CrFeB$_{4}$ (chromium iron boride) (space group #59), (111) facet / r²SCAN / surface energy γ 2.93 J/m^2
NaLiBrCl (space group R3m) / HSE / calculated smallest valence-to-conduction band separation at the same k-point 5.83 eV
Mg$_{2}$W$_{3}$O$_{8}$ (magnesium tungsten oxide) (space group #186) / G0W0 from r2SCAN / calculated difference between the direct and fundamental G0W0 band gaps without excitonic effects 0.04 eV
Sc$_{3}$Se$_{4}$ (scandium selenide) (space group #65) / r2SCAN+rVV10 / formation enthalpy -1.98 eV/atom
Mg4Ni6Ge2AsO16 (space group R3m) / r²SCAN / formation enthalpy -1.82 eV/atom
B4 F34 Ge1 Mg3 Sb4 (space group #148) / r2SCAN+rVV10 / bulk modulus B 31 GPa
Ag$_{2}$AuGe (silver gold germanide) (space group #25) / r²SCAN / V/N 17.6 Å3/atom
Zr$_{8}$Tc intermetallic (space group #148) / r²SCAN / density ρ 6.90 g/cc / formation energy with respect to competing phases 16 meV per atom / atomization energy per atom 5.85 eV/atom / DOS at the Fermi level 1.18 per eV per atom
NdMnB$_{4}$ (neodymium manganese boride) (space group #55), (010) facet / r²SCAN / surface energy γ 2.37 J/m^2
F2 O3 Ti2 (space group #5) / r²SCAN / magnetic moment per atom 0.00 μB per atom
Al3BC (space group P3m1) / HSE / calculated electronic band gap 0.00 eV
AgIn$_{5}$Se$_{8}$ (silver indium selenide) (space group #111) / PBEsol, with HSE06's band energies / weighted hole mobility μ(m*$_{DOS}$/m$_{e}$)^(3/2) 52 cm²/(V s) / in-plane hole mobility (ab plane of a tetragonal, trigonal or hexagonal crystal) 6 cm²/(V s)
O3 Sb1 Y1 (space group #148) / vdW-DF-cx / V/N 17.8 Å3/atom
Pa3Tc2RhSn3 (space group P-62m) / r²SCAN / v$_{F}$ 2.58 10⁵ m/s
AlB2-type manganese diboride (space group #191) / r²SCAN / mean linear thermal expansion coefficient at 300 K within the full quasi-harmonic approximation (r2SCAN) 8.5 ppm/K / proportion of the positive part of the thermal expansion coefficient α at 300 K cancelled by phonons with Grüneisen parameter γ < 0, from the r2SCAN functional 0.00 % [measured: linear thermal expansion coefficient = 14.6 10⁻⁶/K (along c, 300 K, high-temperature X-ray powder diffraction)]
NaY2MgIrH12 (space group R3m) / r2SCANh / V/N 10.0 Å3/atom
Ba1 Bi2 Cd1 Li5 Sb2 Y1 (space group #156) / r2SCANh / calculated smallest valence-to-conduction band separation at the same k-point 0.84 eV / density ρ 5.70 g/cc / formation energy with respect to competing phases 30 meV per atom
CoNi$_{4}$Zn$_{2}$Si$_{8}$ (cobalt nickel zinc silicide) (space group #139), spin-orbit: if heavy / anisotropic Eliashberg theory in r2SCAN / anisotropic Migdal–Eliashberg critical temperature T$_{c}$ (r²SCAN, SOC-corrected where applicable) 0.5 K
AgPdO$_{3}$ (silver palladium oxide) (space group #65) / r²SCAN / formation enthalpy -0.36 eV/atom
As3 Ge2 Si1 (space group #12), non-spin-polarized / r²SCAN / V/N 27.6 Å3/atom
Al2 N4 Si1 Zn1 (space group #31), temperature: 300 / Boltzmann equation in PET-MAD, on a structure that the potential relaxed and DFT didn't / average phonon thermal conductivity at 300 K from Boltzmann transport with an ML potential 60.23 W/mK / maximum directional lattice thermal conductivity κ$_{lat}$ at T = 300 K (BTE with MLIP force constants) 61.75 W/mK / lattice contribution to the thermal conductivity at 300 K, minimized over direction (Boltzmann equation, ML interatomic potential) 57.31 W/mK / ratio of maximum to minimum directional lattice thermal conductivity at 300 K from the Boltzmann transport equation with a machine learning interatomic potential 1.08 / mean phonon thermal conductivity κ$_{ph}$ at 300 K for isotopically pure material (Boltzmann transport, machine-learned force field) 62.64 W/mK / average phonon linewidth as a percentage of frequency at 300 K from a BTE calculation with a machine learning potential (MLP) 0.48 %
As1 O3 Y1 (space group #14) / r²SCAN / V/N 13.6 Å3/atom
Sb1 Se1 Te1 (space group #12) / r2SCAN+rVV10, with independent particles / extinction coefficient κ of the film at a wavelength of 193 nm 1.53 / film n at 193 nm 1.06
hafnium oxide (space group #141), temperature: 300, grain: 20 / Boltzmann equation in PET-MAD, on a structure that the potential relaxed and DFT didn't / average lattice thermal conductivity at 300 K for a grain size of 20 nm (BTE, machine-learning potential) 6.17 W/mK
Mg6Pd3Sn (space group P4/mmm) / GGA-PBEsol / shear modulus 20 GPa / elastic modulus 54 GPa
In2 Li2 S3 Te1 (space group #5) / HSE / calculated electronic band gap 2.75 eV
Al1 B2 O6 Sc1 (space group #148) / r²SCAN / density ρ 3.53 g/cc / formation energy with respect to competing phases 2 meV per atom / atomization energy per atom 6.82 eV/atom
ScRhSe (scandium rhodium selenide) (space group #216) / r²SCAN / formation enthalpy -1.17 eV/atom
CaHf$_{3}$B$_{8}$ (calcium hafnium boride) (space group #191) / r²SCAN / formation energy with respect to competing phases 28 meV per atom / DOS at the Fermi level 0.18 per eV per atom
CaSn$_{4}$Te$_{5}$ (calcium tin telluride) (space group #44), (010) facet / r2SCAN+rVV10 / ionization potential 4.24 eV
β-silicon triboride / r2SCAN+rVV10 / magnetic moment per atom 0.00 μB per atom
LiYMgWN4 (space group Pc) / r²SCAN (remark: without LO-TO splitting) / highest optical phonon frequency at Γ 903 cm-1